Compound  Symmetry  System  Functional  Remark  Result  experimental value
TiSi3O8  Cmmm  -  r2SCAN meta-GGA  doubtful: it includes the strain energy of another functional's geometry  formation energy from the elements -2.96 eV atom⁻¹  -
orthorhombic ordered Hf<sub>0.5</sub>Ti<sub>0.5</sub>VO<sub>4</sub>  Imm2  under biaxial strain of +1.6% in the (001) plane, other dimensions fixed  DFT-LDA  -  net magnetization 0.17 μB per atom  -
orthorhombic W<sub>2</sub>Nb<sub>2</sub>C<sub>3</sub>N  Fmm2  -  PW91  doubtful: it includes the strain energy of another functional's geometry  formation energy from the elements -0.39 eV atom⁻¹  -
orthorhombic NiNa<sub>3</sub>Sb<sub>2</sub>  Ibam  -  GGA-PBE  -  net magnetization 0.00 μB per atom  -
rhombohedral In<sub>2</sub>BAl<sub>2</sub>N<sub>5</sub>  R3m  -  DFT-LDA  -  theoretical energy band gap 0.94 eV  -
monoclinic AlB<sub>5</sub>N<sub>3</sub>Sb<sub>3</sub>  C2  -  PBE+D3(BJ)  -  average distance from the Sb site to its first coordination shell 2.200 angstrom  -
ZnAl2O4 spinel  Fd-3m  +3% biaxial strain in the (001) plane  GGA-PBE  without LO-TO splitting  highest-frequency Γ mode without LO–TO splitting 711 cm^-1  unstrained ZnAl2O4 (Fd-3m): highest zone-centre phonon 758 cm⁻¹ (single crystal, Raman)
monoclinic ordered LiTa<sub>0.5</sub>Nb<sub>0.5</sub>O<sub>3</sub>  C2  +0.75% biaxial strain parallel to (001)  GGA-PBE  -  directional harmonic mean hole mass ⟨1/m<sub>h</sub>*⟩⁻¹ 1.691 m_0; strain energy E<sub>s</sub> 0.664 meV per atom; avg. in-plane stress (+ = tension) 1.676 GPa  -
tetragonal Ti<sub>2</sub>Na<sub>2</sub>Sb<sub>2</sub>O  I4/mmm  +2.4% biaxial strain parallel to (110)  MACE-MPA-0 (machine-learned potential)  -  strain energy E<sub>s</sub> 8.051 meV per atom; avg. in-plane stress (+ = tension) 2.414 GPa  -
tetragonal Al<sub>2</sub>Hf<sub>3</sub>Ca<sub>3</sub>C<sub>2</sub>  P-4m2  -  MACE-MPA-0 (machine-learned potential)  -  V/N 20.3 Å³ per atom  -
CdZnS2  P3m1  +0.5% biaxial strain in the (0001) plane  GGA-PBEsol  -  lowest optical phonon frequency at Γ (imaginary shown as negative) 35.21 cm^-1  -
tetragonal ZrPbO<sub>2</sub>I<sub>2</sub>  P4mm  -  SevenNet-0+D3(BJ) (machine-learned potential)  -  formation energy from the elements -1.92 eV atom⁻¹  -
trigonal Mo<sub>2</sub>W  P-3m1  +1% biaxial strain parallel to (0001)  PET-MAD-S 1.6 (machine-learned potential)  -  lowest optical phonon frequency at Γ (imaginary shown as negative) 156.9 cm^-1  -
monoclinic Cd<sub>2</sub>PbS<sub>3</sub>  Cc  -  GGA-PBE  -  theoretical energy band gap 1.93 eV  -
tetragonal ordered AlP<sub>0.8</sub>As<sub>0.2</sub>  I-4  -  GGA-PBE  -  V/N 21.4 Å³ per atom  -
monoclinic Mo<sub>2</sub>W<sub>3</sub>Ta  Cm  uniaxial strain ε = -3% along [010]  CHGNet 0.3.0 (machine-learned potential)  -  strain energy E<sub>s</sub> 5.712 meV per atom; stress along the uniaxial loading direction (positive for tension) -3.889 GPa  -
orthorhombic RuAg  Pmma  -  PW91  -  average DOS within approximately ±0.4 eV of the Fermi level 0.965 states/eV per atom  -
rhombohedral ordered InP<sub>0.8</sub>As<sub>0.2</sub>  R3m  -  GFN1-xTB (tight binding)  -  bulk modulus 64 GPa  -
CuAu-ordered InCuSe<sub>2</sub>  -  -  SevenNet-l3i5 (machine-learned potential)  -  lowest optical phonon frequency at Γ (imaginary shown as negative) 49.63 cm^-1  -
rock-salt LaAs  Fm-3m  -  PET-OMat-S (machine-learned potential)  -  V/N 29.7 Å³ per atom  volume 28.72 Å³/atom (diffraction)
CeIr5  P6/mmm  -  r2SCAN meta-GGA  -  average DOS within approximately ±0.2 eV of the Fermi level 1.128 states/eV per atom  -
rhombohedral Ga<sub>2</sub>InScO<sub>6</sub>  R3  -  PET-OMat-S (machine-learned potential)  -  V/N 11.3 Å³ per atom  -
PbTaAsO6  P312  -  MACE-MPA-0 (machine-learned potential)  -  lowest optical phonon frequency at Γ (imaginary shown as negative) 65.74 cm^-1  -
orthorhombic MnCdTe<sub>2</sub>  Pmn2<sub>1</sub>  -  WC  not the ground state  largest local magnetic moment (spin contribution) 4.329 μ_B  -